Computed values

r2SCAN run on LaAuAs (space group P63/mmc) finished: density = 9.504 g/cm³, mean distance to the nearest neighbour = 2.801 Å, lattice constant a = 4.401 Å, lattice constant c = 8.557 Å, mean distance from the Au site to its 3 nearest neighbours = 2.541 Å
r2SCAN run on Cs2TiTeO6 (space group Fm-3m) finished: density = 6.569 g/cm³, mean distance to the nearest neighbour = 2.184 Å, lattice constant a = 8.159 Å, mean distance from the Cs site to its 12 nearest neighbours = 2.885 Å
r2SCAN run on AuCuSc2Te4 (space group I-42m) finished: density = 5.642 g/cm³, mean distance to the nearest neighbour = 2.670 Å, lattice constant a = 6.377 Å, lattice constant c = 12.46 Å, mean distance from the Sc site to its 4 nearest neighbours = 2.801 Å
r2SCAN run on Hf2W3Pt (space group R-3m) finished: density = 17.12 g/cm³, mean distance to the nearest neighbour = 2.785 Å, lattice constant a = 5.231 Å, lattice constant c = 13.55 Å, mean distance from the W site to its 6 nearest neighbours = 2.649 Å
r2SCAN run on AuCu3-type YTl3 (space group Pm-3m) finished: density = 11.00 g/cm³, mean distance to the nearest neighbour = 3.346 Å, lattice constant a = 4.732 Å, mean distance from the Tl site to its 12 nearest neighbours = 3.346 Å [lab value: a = 4.685 Å (diffraction)]
r2SCAN run on CoFe2Ni3 (space group P2/m) finished: density = 8.714 g/cm³, mean distance to the nearest neighbour = 2.473 Å, lattice constant a = 4.333 Å, lattice constant b = 2.489 Å, lattice constant c = 6.126 Å, β of the conventional cell = 90.07 °
r2SCAN run on CuHf2Ru (space group Fm-3m), uniaxial [110] strain of +1.6% finished: density = 12.77 g/cm³, mean distance to the nearest neighbour = 2.788 Å, shortest distance from Hf to its first shell of neighbours = 2.787 Å, longest distance from Hf to its first shell of neighbours = 2.821 Å, mean transverse strain = -0.573 %
r2SCAN run on Ag2CdPbS4 (space group I-42m) finished: density = 5.433 g/cm³, mean distance to the nearest neighbour = 2.540 Å, lattice constant a = 5.822 Å, lattice constant c = 11.97 Å, mean distance from the Pb site to its 4 nearest neighbours = 2.546 Å
r2SCAN run on C4Ti3Zr (space group I4/mmm) finished: density = 5.370 g/cm³, mean distance to the nearest neighbour = 2.194 Å, lattice constant a = 4.446 Å, lattice constant c = 8.851 Å, mean distance from the Ti site to its 6 nearest neighbours = 2.214 Å
r2SCAN run on CaPtCu2 (space group R3m) finished: density = 7.916 g/cm³, mean distance to the nearest neighbour = 2.554 Å, lattice constant a = 4.268 Å, lattice constant c = 14.45 Å, mean distance from the Pt site to its 7 nearest neighbours = 2.578 Å
r2SCAN run on AsB7N2P4 (space group R3m) finished: density = 3.459 g/cm³, mean distance to the nearest neighbour = 1.814 Å, lattice constant a = 3.088 Å, lattice constant c = 52.75 Å, mean distance from the B site to its first shell of neighbours = 1.882 Å
PBEsol run on Cd6S3Se2Te (space group P1) finished: density = 5.366 g/cm³, mean distance to the nearest neighbour = 2.563 Å, lattice constant a = 7.363 Å, lattice constant b = 7.367 Å, lattice constant c = 7.372 Å, mean distance from the Cd site to its 4 nearest neighbours = 2.609 Å
r2SCAN run on Co4P4SSe3 (space group R3) finished: density = 6.133 g/cm³, mean distance to the nearest neighbour = 2.249 Å, lattice constant a = 7.828 Å, lattice constant c = 9.622 Å, mean distance from S to its 4 nearest neighbours = 2.296 Å, mean distance from Se to its 4 nearest neighbours = 2.347 Å
r2SCAN run on BiO2PPd2Y2 (space group P4mm) finished: density = 7.413 g/cm³, mean distance to the nearest neighbour = 2.354 Å, lattice constant a = 3.939 Å, lattice constant c = 9.564 Å, mean distance from the Y site to its 4 nearest neighbours = 2.243 Å
HSE06 run on MgIn2ZnF6 (space group Fm-3m) finished: density = 5.122 g/cm³, mean distance to the nearest neighbour = 2.221 Å, lattice constant a = 8.252 Å, mean distance from In to its 12 nearest neighbours = 2.918 Å
PBEsol run on zirconium diselenide (space group Pnma) finished: density = 6.862 g/cm³, mean distance to the nearest neighbour = 2.762 Å, lattice constant a = 7.269 Å, lattice constant b = 3.834 Å, lattice constant c = 8.655 Å, mean distance from the Zr site to its 9 nearest neighbours = 2.865 Å [lab value: ZrSe2 (hexagonal, P-3m1): density 5.48 g/cm³]